DFT results

## Ni3Ir4 (I4/mmm)
PBEsol+DMFT results
maximum dynamically screened moment of a d shell in the paramagnetic state: 0.188 μB
largest instantaneous d-shell magnetic moment: 1.054 μB
effective mass enhancement: 1.344

## vanadium titanium carbide V4TiC5 (R-3m), at 1.5 GPa
LDA results
DOS near EF (about ±0.2 eV): 0.429 states/eV per atom

## C5H5ClIAs (P21/m), at 3 GPa
HSE06+D3(BJ) results
remark: doubtful
average electron effective mass: 1.29 m0

## Na2InH5 (P4/mmm)
r²SCAN0 results
theoretical band gap Eg: 2.40 eV

## Ba3SiS4O (R3m), at 1.5 GPa
HSE06 results
theoretical band gap Eg: 3.87 eV

## TiSnN2H2 (P4mm)
r²SCAN results
cell volume per atom: 10.7 Å^3/atom

## Pd-Cu-Ag compound PdCu2Ag (P4/mmm)
PBEsol results
stiffness matrix element C13: 151.6 GPa
stiffness matrix element C33: 175.0 GPa
stiffness matrix element C44: 89.18 GPa
VRH Poisson's ratio: 0.359
polycrystalline longitudinal sound velocity: 4.670 km s⁻¹
transverse wave speed cT in a polycrystalline solid: 2.191 km s⁻¹

## C6H18Cl4P2Si (P21/c), at 0.5 GPa
PET-OMAD-S+D3(BJ) (machine-learned potential) results
cell volume per atom: 9.9 Å^3/atom
experimental value: C6H18Cl4P2Si (P21/c) at ambient pressure: volume 11.17 Å³/atom (120 K, diffraction)

## WPt4SSe9 (P3m1)
MS1 results
DOS near EF (about ±0.4 eV): 0.212 states/eV per atom

## potassium sodium uranium bromide K2NaUBr6 (Fm-3m)
r²SCAN results
magnetic moment per atom: 0.30 μ_B/atom

## InAlBSb3 (Cc)
LDA results
shear modulus (VRH average): 36.30 GPa
Young's modulus (Voigt–Reuss–Hill average): 91.24 GPa
maximum zone-centre vibrational frequency of the computational cell: 554.0 cm^-1
E − E(Cm order, 71% unlike pairs): 0.721 meV atom⁻¹
VRH Poisson's ratio: 0.257
Vickers hardness predicted by an empirical model: 5.482 GPa

## strontium aluminum sulfide SrAl2S4 (I422), on the lattice of BaAl2S4
LDA results
theoretical direct gap Eg,dir: 3.449 eV

## Mg-Pd-Cu compound MgPd3Cu2 (P-3m1), +3% biaxial strain in the (10-10) plane
r²SCAN results
cell volume per atom: 14.3 Å^3/atom

## Sc3Hf2ZrRu3Ir3 (Imm2), -1.5% biaxial strain in the (010) plane
r²SCAN results
cell volume per atom: 16.5 Å^3/atom

## Sr3AsClBr2 (P4/mmm), -0.5% biaxial strain in the (001) plane
TASK results
average electron effective mass: 0.44 m0

## Co-Fe-Al-In compound Co6Fe3Al2In (Immm), -2.25% uniaxial strain along [100]
GAM results
magnetic moment per atom: 1.31 μ_B/atom